Simulation summary

CuBO2 (I-42d, no. 122) by HISS → theoretical minimum vertical band gap 4.211 eV
Bi2VSbO8 (I-4, no. 82) by AM05 → atomic volume 13 A^3/atom
perovskite magnesium metagermanate by MACE-MPA-0 (machine-learned potential) (remark: without LO-TO splitting) → ω_max(Γ) 708 1/cm [expt.: MgGeO3 (R-3): highest zone-centre phonon = 722 cm⁻¹ (powder, Raman and infrared spectroscopy)]
K2PtS2 (Cmc2_1, no. 36), pressure: 3 GPa by evGW0@r²SCAN → theoretical minimum vertical band gap 3.529 eV
CaHOBr (P6_3mc, no. 186) by PET-OMAD-S (machine-learned potential) (remark: without LO-TO splitting) → ω_max(Γ) 3556 1/cm
AlBP2 (P3m1, no. 156), pressure: 1.5 GPa by LDA → theoretical band-gap energy 0.2 eV
SnPbTi2O6 (I4mm) by MN15-L (remark: doubtful) → average electron effective mass 1.08 m₀
ZrAgCuSn (F-43m, no. 216) by HSE06 → density of states N(E) averaged over approximately E_F ± 0.2 eV 0.388 states/eV per atom, mean Fermi velocity ⟨v_F⟩ 5.106 10⁵ m/s
Ca2GaSn (Amm2) by PBEsol+SOC → density of states N(E) averaged over approximately E_F ± 0.2 eV 0.344 states/eV per atom, mean Fermi velocity ⟨v_F⟩ 4.294 10⁵ m/s
MgCd2Zn2O5 (R3m, no. 160), (10-10)-plane biaxial strain: -2% by r2SCAN → atomic volume 13 A^3/atom
Hg2PCl2 (C2/m, no. 12) by PBEsol → E_f -0.5 eV/atom
In5As2Sb3 (R3m, no. 160), (11-20)-plane biaxial strain: -0.75% by r²SCAN+D4 → E(ε) − E(0) 1.011 meV/atom, mean biaxial stress (tension positive) -0.700 GPa
AgPbAlTe3 (Cm, no. 8) by PBEsol+U → atomic volume 33 A^3/atom
PbAs2O6 (P-31m, no. 162) by LDA → theoretical minimum vertical band gap 2.577 eV
PdCuGa2 (P4/mmm, no. 123) by HSE06 → lowest zone-center optical phonon frequency (negative if imaginary) 66.79 1/cm
HfV2 (I4/mmm, no. 139) by HSE06 → atomic volume 16 A^3/atom [expt.: HfV2 (Fd-3m): volume = 16.80 Å³/atom (diffraction)]
Mo3Ag (P2/m, no. 10) by AM05 → E_f 0.4 eV/atom
Ti2RuAgAl2 (P-6m2) by PBEsol → C33 207.6 GPa, C44 28.66 GPa, free-carrier plasma energy averaged over all directions 3.659 eV, free-carrier plasma energy in the ab plane 3.418 eV, unscreened plasma frequency along c 4.099 eV, bulk resistivity × MFP, directional mean 13.91 10⁻¹⁶ Ω m²
HfZr3Ga2 (Fmm2, no. 42) by HSE06 → theoretical band-gap energy 0.0 eV
Sc3CoAl4 (Im-3m) by PBEsol → E_f -0.3 eV/atom
double perovskite Ba2ScTaO6 (Fm-3m) by r2SCAN → B_0 164 GPa
TaMoSe2Te2 (P3m1, no. 156), (0001)-plane biaxial strain: +1.6% by BEEF-vdW → density of states N(E) averaged over approximately E_F ± 0.2 eV 0.510 states/eV per atom, E(ε) − E(0) 5.806 meV/atom, mean biaxial stress (tension positive) 2.330 GPa
CsNaMg2As2 (P4mm) by r2SCAN → lattice thermal conductivity at 300 K, averaged over x, y and z 1.963 W/(m K), lattice thermal conductivity perpendicular to the c axis at 300 K 2.640 W/(m K), lattice contribution to the c-axis thermal conductivity at 300 K 0.608 W/(m K), average lattice thermal conductivity of the isotopically pure crystal at 300 K 1.981 W/(m K)
Ta4NbW (C2/m, no. 12) by LDA → density of states N(E) averaged over approximately E_F ± 0.2 eV 1.160 states/eV per atom
RbTaF3 (Pm-3m), -2.25% biaxial strain in the (001) plane by LDA → density of states N(E) averaged over approximately E_F ± 0.2 eV 1.016 states/eV per atom, mean biaxial stress (tension positive) -4.400 GPa
B19 AuCd by HSE06 → E_f -0.2 eV/atom [expt.: AuCd (phase not stated): formation enthalpy = -9.28 kcal/mol (298.15 K)]
CuGePSe (R3m) by PET-OMat-S (machine-learned potential) → E_f -0.2 eV/atom
In5P3As2 (C2) by r2SCAN → D_calc 5.060 g cm⁻³, mean nearest-neighbor separation 2.576 Å, unit cell dimension a 13.38 Å, unit-cell edge length b 5.986 Å, length of lattice vector c 9.462 Å, conventional unit-cell parameter β 135.0 degrees
SnGe8Pb3 (Pmm2, no. 25) by r2SCAN → lowest zone-center optical phonon frequency (negative if imaginary) 10.75 1/cm
Mg9InSn2 (P4/mmm, no. 123) by HSE06 (remark: doubtful: it includes the strain energy of another functional's geometry) → E_f -0.1 eV/atom
SrMgAgSn2 (I-4m2), -3% uniaxial strain along [001] by r2SCAN → density of states N(E) averaged over approximately E_F ± 0.2 eV 0.220 states/eV per atom, applied uniaxial stress (σ > 0 for tension) -2.419 GPa
IrSiSe (P2_1/c, no. 14) by r2SCAN → E_f -0.6 eV/atom